KAl(CN2)2 (space group I-42d) by DFT-HSE06 => computed direct gap E_g^dir 6.30 eV
CsGaSe2-mC16 (space group C2/c) by r2SCAN+rVV10, without spin-orbit coupling, over all directions => electron effective mass 0.74 m₀
Ba2VI6 (space group P21/c) by r2SCAN+U+rVV10 (remark: the magnetic order is undecided) => maximum local magnetic moment 2.68 μB, μ_0M_s 0.10 T, energy change from FM to the most stable non-FM ordering 0.0 meV per magnetic atom
K2Cu2ThS4 (space group C2/m) by DD-r2SCANH with spin-orbit coupling => computed energy band gap 2.45 eV [measured: optical gap = 2.17 eV (at an unstated temperature, by optical spectroscopy)]
Rb3LiMgCl6 (space group R-3c) by r2SCAN+rVV10 => bulk elastic modulus 23 GPa
MgGeV2O8 (space group P-4) by DFT-HSE06 => mean atomic volume 20.8 Å³/atom
MgSc2HfTe6 (space group P-31m) by r2SCANh => computed direct gap E_g^dir 1.93 eV, volumetric mass density 5.79 g/cm³, ΔE vs. competing phases 29 meV/atom
Li2HgSnSe4 (space group Pmn21) by r2SCAN+rVV10 => bulk elastic modulus 35 GPa
Na5WSbSe8 (space group I-4m2) by r2SCAN+rVV10 => volumetric mass density 4.36 g/cm³, ΔE vs. competing phases 29 meV/atom, crystal binding energy relative to isolated atoms 3.39 eV atom⁻¹
Nb2Co2AlSb (space group P-4m2), (100) surface, no spin by DFT-r2SCAN (remark: may be polar) => specific surface energy 2.23 J/m²
Mg2RhPt2 (110) surface (space group I4/mmm) by DFT-PBEsol => specific surface energy 1.66 J/m²
Zn3Se2S (100) surface (space group Imm2) by r2SCAN+rVV10 => specific surface energy 0.59 J/m²
Ca4PdO6 (space group R-3c), (11-20) surface, on: anion by DFT-r2SCAN => E_ads(H) on an anion -0.84 eV
TlCrGeSeS3 (space group R-3) by DFT-r2SCAN => volumetric mass density 4.51 g/cm³, ΔE vs. competing phases 36 meV/atom, crystal binding energy relative to isolated atoms 3.61 eV atom⁻¹
NaSr2Y3Ag3Te9 (100) surface (space group Pnma) by DFT-r2SCAN => work function 5.20 eV
LuNi4In (space group F-43m) by DFT-r2SCAN => mean atomic volume 13.8 Å³/atom
Yb4ZrN4 (space group C2/m), anion: N by DFT-r2SCAN => energy change on hydrolysis to give NH3 -4.02 eV per H₂O
Zr4InC2 (space group P63/mmc) by DFT-r2SCAN => formation energy -0.78 eV atom⁻¹
LiCa3FeO6 (space group R-3c) by DFT-r2SCAN => mean atomic volume 11.2 Å³/atom
Sr3Sc2O5Te (space group P4/mmm) by the study of doping limits (r2SCAN+rVV10, against HSE06's band edges) => p-type pinning level E_pin − E_VBM -0.22 eV, n-type doping limit below the CBM 0.28 eV
Mg3Be2Mo2N6 (space group P-3m1), start: r²SCAN by GW (G0W0@r2SCAN) => computed energy band gap 1.43 eV
ZnInSbO5 (space group Cmc21) by DFT-r2SCAN => net magnetization 0.00 Bohr magnetons per atom
LiGaSi2O6 clinopyroxene (110) surface (space group C2/c) by DFT-r2SCAN => VBM depth below vacuum 7.99 eV
YVO4 (space group I41/amd) by DFT-r2SCAN => hole self-trapping energy 0.35 eV, hole polaron level depth (ε_pol − E_VBM) 0.83 eV